ordered AgGa0.875Al0.125O2 (R-3m, rhombohedral) was studied in HSE06 hybrid DFT, where its ΔE_f equals -1.37 eV atom⁻¹.
A Li interstitial defect in ordered Ge0.75Si0.25 (P-4m2, tetragonal) was studied in a hydrogen-like model (on r²SCAN's band mass) (remark: a hydrogen-like estimate), where its donor energy level below the bottom of the conduction band equals 0.01 eV and its ionization energy of the deepest defect level, measured from the nearer band edge equals 0.01 eV.
ZrGe2 (130) (Cmcm, orthorhombic) was studied in r²SCAN+rVV10, where its work function Φ equals 4.22 eV.
Within r2SCAN meta-GGA, Cd8Ag16Si7CS32 (110) (Cm, monoclinic) is found to have a surface energy γ of 0.26 J/m^2.
Within r2SCAN meta-GGA, InPF6 (R-3m, rhombohedral) is found to have a magnetic moment of 0.00 Bohr magnetons per atom.
Zr3C2Bi (P63/mmc, hexagonal) was studied in r2SCAN meta-GGA, where its elongation of the equilibrium crystal shape equals 1, its equilibrium crystal shape (ECS) flatness equals 1.648, its largest {hkl} Wulff area fraction equals 52 %, its Wulff-averaged surface energy equals 1.29 J/m^2, its formation energy of a 5 nm nanoparticle equals -0.669 eV atom⁻¹ and its ECS sphericity equals 0.87.
Within r²SCAN+rVV10, NbNi2Se3 (P21/m) is found to have an elongation of the equilibrium crystal shape of 1.33, an equilibrium crystal shape (ECS) flatness of 3.71, a largest {hkl} Wulff area fraction of 61 %, a Wulff-averaged surface energy of 0.432 J/m^2, a formation energy of a 5 nm nanoparticle of -0.535 eV atom⁻¹ and an ECS sphericity of 0.67.
WMg3O6 (R3, rhombohedral) was studied in r²SCAN+rVV10, where its shear modulus G equals 87 GPa and its E equals 221 GPa.
spinel Sc2MnSe4 was studied in r2SCAN meta-GGA, where its E_FM − E_min (minimum over collinear and non-collinear orders) equals 5 meV per magnetic atom.
Within r2SCAN meta-GGA, SmAuPb (P63/mmc) is found to have a ΔE_f of -0.67 eV atom⁻¹.
α-SrGeO3 was studied in r2SCAN meta-GGA, where its density equals 4.32 g/cm3, its ΔE vs. competing phases equals 5 meV atom⁻¹ and its cohesive energy E_c equals 5.32 eV atom⁻¹. In experiments on SrGeO3 (triclinic, P-1), the density is 4.47 g/cm³ (direct density measurement).
Within evGW0, double perovskite TaScBa2O6 is found to have a computed VBM–CBM gap of 5.50 eV. Experimentally, it has a band gap of 4.66 eV (powder, diffuse reflectance).
Within HSE06+D3, Ag2SiSe2S (Cmc21, orthorhombic) is found to have a magnetic moment of 0.00 Bohr magnetons per atom.
Within r2SCAN meta-GGA, ScPt2B (P6222) is found to have a volume per atom of 15.1 Å^3/atom.
Within r²SCAN+rVV10, orthorhombic Cu2BaS2 is found to have a ΔE_f of -1.15 eV atom⁻¹.
A neutral O-site vacancy in Mo2FeAgO8 (C2/m, monoclinic) was studied in r²SCAN+rVV10, where its net magnetic moment of the vacancy supercell relative to the pristine supercell equals 0.50 Bohr magnetons.
AlTlSiO4 (P21/c, monoclinic) was studied in r²SCAN+rVV10, where its volume per atom equals 14.7 Å^3/atom. Experimentally, it has a volume of 15.04 Å³/atom (diffraction).
AlMg2CuSe4 (I-4, tetragonal) was studied in r²SCAN+rVV10, where its magnetic moment equals 0.00 Bohr magnetons per atom.
Within r2SCAN meta-GGA, Cr2B3 (151) (Cmcm, orthorhombic) is found to have a surface energy γ of 2.53 J/m^2.
Within r2SCAN meta-GGA, HfZr3C2 (P-3m1) is found to have a bulk modulus of 124 GPa.
Cu4SrSi (Cmmm, orthorhombic) was studied in r2SCAN meta-GGA (remark: +2.11 eV and +2.06 eV on other faces), where its E_ads(H) − E_ads(S) (r2SCAN) equals 1.82 eV.
Within HSE06 hybrid DFT, GaSiO3 (P21, monoclinic) is found to have a computed VBM–CBM gap of 3.79 eV.
Within r²SCAN+rVV10, SnCdSbAs (I212121, orthorhombic) is found to have a volume per atom of 31.1 Å^3/atom.
CoO2 (Pnnm) was studied in r²SCAN+U, where its shear modulus G equals 152 GPa and its E equals 378 GPa.
Within r2SCAN meta-GGA, Nb3InO9 (010) (P21, monoclinic) (remark: may be polar) is found to have a surface energy γ of 0.99 J/m^2.
Within RPBE, CoFeP (210) (Pnma, orthorhombic) is found to have a DFT-RPBE adsorption energy E_ads of N of -0.03 eV.
Within r2SCAN meta-GGA, Hf7N (3-2-12) (R-3, rhombohedral) is found to have a work function Φ of 3.77 eV.
RbTb2Ag3Te5 (Cmcm) was studied in HSE06 hybrid DFT (remark: 4f levels left out), where its computed VBM–CBM gap equals 1.54 eV.
Within HSE06 hybrid DFT, SnSmF7 (P21/c, monoclinic) (remark: 4f levels left out) is found to have a computed smallest direct gap of 7.66 eV.
Co2CaO4 (103) (I41/a, tetragonal) (on: anion) was studied in r²SCAN+U, where its energy of adsorption E_ad of H bound to an anion equals -2.13 eV.
Within r²SCAN, from the Fermi surface, Al3Co2La3 (Cmcm, orthorhombic) is found to have a mean intraband plasma frequency of 2.11 eV.
ZnHgGeS4 (I-4, tetragonal) was studied in HSE06 hybrid DFT, where its computed smallest direct gap equals 2.46 eV and its computed E_g (with SOC) equals 2.43 eV.